According to r²SCAN+rVV10, Ac₂TcO₄ in I4/mmm has a mean atomic volume of 16.3 Å3/atom.

At the DFT-r2SCAN level, Cs₄IrO₄ in C2/m shows a mean atomic volume of 24.8 Å3/atom.

According to r²SCAN+rVV10, Li₂ScInBr₆ in P3̄ has a mean atomic volume of 27.9 Å3/atom.

According to DFT-HSE06, Zn2Hf3Ta2O13 in P1 (no spin) has a mean atomic volume of 11.1 Å3/atom.

According to DFT-PBE, NaScTe₂ in R3̄m has a mean atomic volume of 29.3 Å3/atom.

At the DFT-PBE level, K₂TaCl₆ in Fm3̄m shows a mean atomic volume of 28.8 Å3/atom. Experimentally, it has a volume of 27.72 Å³/atom (293 K, diffraction).

At the DFT-PBE level, NaN₃ in R3̄m shows a mean atomic volume of 15.3 Å3/atom.

According to r²SCAN+rVV10, La₂InI₂ in P3̄m1 has a mean atomic volume of 38.9 Å3/atom.

At the DFT-PBE level, KAlTe₂ in I4/mcm shows a mean atomic volume of 33.6 Å3/atom.

At the DFT-r2SCAN level, CaHgF₄ in P4/mmm shows a mean atomic volume of 13.9 Å3/atom.

At the r²SCAN+rVV10 level, RaBaBr₄ in I4₁/amd shows a mean atomic volume of 38.9 Å3/atom.

At the DFT-r2SCAN level, Li₂PdO₂ in I4/mmm shows a mean atomic volume of 9.7 Å3/atom. Measurements on Li2PdO2 (Immm) find a volume of 10.41 Å³/atom (diffraction).

At the DFT-r2SCAN level, K3NiSbO5 in C2/m shows a mean atomic volume of 13.8 Å3/atom.

According to r²SCAN+rVV10, SnIBr in Pnma has a mean atomic volume of 37.2 Å3/atom.

According to DFT-r2SCAN, fluorite OsO₂ has a mean atomic volume of 9.4 Å3/atom. Experimentally, OsO2 (P42/mnm) has a volume of 10.75 Å³/atom (diffraction).

According to DFT-PBE, SrTa₂O₆ in C2/c (NM calculation) has a mean atomic volume of 13.6 Å3/atom. In experiments on SrTa2O6 (Pnma), the volume is 13.12 Å³/atom (diffraction).

According to DFT-PBE, KHg₂AlTe₄ in I4̄2d has a mean atomic volume of 41.0 Å3/atom.

According to r²SCAN+rVV10, BrF3 in Cmc21 has a mean atomic volume of 14.9 Å3/atom. Experimentally, BrF3 (Cmc21) has a volume of 16.07 Å³/atom (diffraction).

According to r²SCAN+U, Fe3ScO6 in P-1 has a mean atomic volume of 11.6 Å3/atom.

At the r²SCAN+rVV10 level, cubic perovskite AgMgF₃ in Pm3̄m shows a mean atomic volume of 11.8 Å3/atom.

At the DFT-r2SCAN level, LaPt₂AlGe in P4/nmm shows a mean atomic volume of 19.5 Å3/atom.

At the DFT-r2SCAN level, Cs₂AgEuCl₆ in Fm3̄m shows a mean atomic volume of 31.3 Å3/atom.

At the DFT-PBE level, WOsIr in Pnma shows a mean atomic volume of 14.9 Å3/atom.

According to DFT-r2SCAN, NaVTeO₆ in P2₁ has a mean atomic volume of 12.0 Å3/atom.

At the HSE06+D3 level, RbLa₂I₅ in I4/mcm shows a mean atomic volume of 35.7 Å3/atom.

At the r²SCAN+rVV10 level, RbK2GaBi2 in Ibam shows a mean atomic volume of 40.9 Å3/atom.

At the r²SCAN+rVV10 level, chalcopyrite CuGaS₂ shows a mean atomic volume of 18.4 Å3/atom. In the lab, it shows a volume of 18.75 Å³/atom (diffraction).

According to DFT-r2SCAN, rocksalt SrSe has a mean atomic volume of 30.9 Å3/atom. In experiments on it, the volume is 30.23 Å³/atom (diffraction).

At the r²SCAN+rVV10 level, Na₂CuMnCl₆ in P2₁/c shows a mean atomic volume of 20.7 Å3/atom.

At the DFT-r2SCAN level, CoBe4B in F-43m shows a mean atomic volume of 7.3 Å3/atom.

According to DFT-PBE, V2CrSi in P42/mmc has a mean atomic volume of 12.4 Å3/atom.

At the r²SCAN+rVV10 level, Cs₄PdBr₂ in Cmmm shows a mean atomic volume of 53.5 Å3/atom.